Calculated properties

ordered Hf₀.₅Zr₀.₅S₂, atomically thin sheet, biaxial in-plane strain ε = -1% / LDA / mean distance to the nearest neighbour 2.513 Å / height between the outermost atoms 2.927 Å / shortest distance from Hf to its first shell of neighbours 2.506 Å / longest distance from Hf to its first shell of neighbours 2.512 Å
Zr₆C₅N (C2/m, monoclinic) / LDA / volume 12 Å³ per atom
hafnium dioxide (P4₂/nmc, tetragonal), ε_[100] = -1.5%, uniaxial / PBE / volume 11 Å³ per atom [observed: unstrained HfO2 (P21/c): volume 11.53 Å³/atom (diffraction)]
Ca2ZrTiO6 (I4/m) / PBEsol (remark: doubtful) / mean electron mass 0.99 electron masses
BiO2 (P42/mnm) / LAK / volume 16 Å³ per atom [observed: BiO2 (P21/m): volume 23.80 Å³/atom (298 K, diffraction)]
LiPdGa₂ (P4/mmm, tetragonal), ordering with P4/mmm symmetry, 67% of pairs unlike / AM05 (remark: doubtful: it includes the strain energy of another functional's geometry) / energy relative to the Fm-3m order 83.15 meV/atom
rhombohedral FeF3 (R-3c), +3% biaxial strain in the (0001) plane, other dimensions held / PBE / net moment 0.0 μB per atom
SrPtZnGa (R3m, rhombohedral) / PBEsol / lattice constant a 4.379 Å / lattice constant c 16.08 Å / density 7.796 g/cm³ / mean distance to the nearest neighbour 2.695 Å
AuIn₃ (C2/m, monoclinic), -2.25% (001) biaxial strain / PW91 / volume 25 Å³ per atom
BaSrPb2O6 (P4/mmm) / MACE-MPA-0 (machine-learned potential) (remark: without LO-TO splitting) / top optical phonon 615 cm⁻¹
ordered Ga₀.₅Al₁.₅O₃ (Cm, monoclinic) / HSE06@PBE / calculated smallest direct gap 5.519 eV [observed: Ga0.5Al1.5O3 (alloy, R-3c): band gap 7.88 eV (film, XPS energy-loss onset)]
ordered AlAs₀.₂₅P₀.₇₅ (P4̄3m, cubic) / PET-OMAD-S (machine-learned potential) / lowest optical phonon at the zone centre (negative if imaginary) 107.3 cm⁻¹
ordered CdS₀.₅Se₀.₂₅Te₀.₂₅ (P3m1, trigonal) / Stillinger-Weber (force field) / volume 28 Å³ per atom
ordered ZnS₀.₄Se₀.₄Te₀.₂ (I4̄m2, tetragonal) / PBEsol / shear modulus (Hill average) 29.02 GPa / Young's modulus (Hill average) 75.99 GPa / elastic constant C11 114.7 GPa / elastic constant C12 32.35 GPa / elastic constant C13 54.04 GPa
ordered In₀.₅Ga₀.₂₅Al₀.₂₅Sb (P4̄2m, tetragonal) / PBE / lattice constant a 6.418 Å / lattice constant c 6.454 Å / density 5.081 g/cm³ / mean distance to the nearest neighbour 2.754 Å
rhombohedral BiAlO₃, pressurized to 2.5 GPa / HSE06@PBE / calculated smallest direct gap 4.018 eV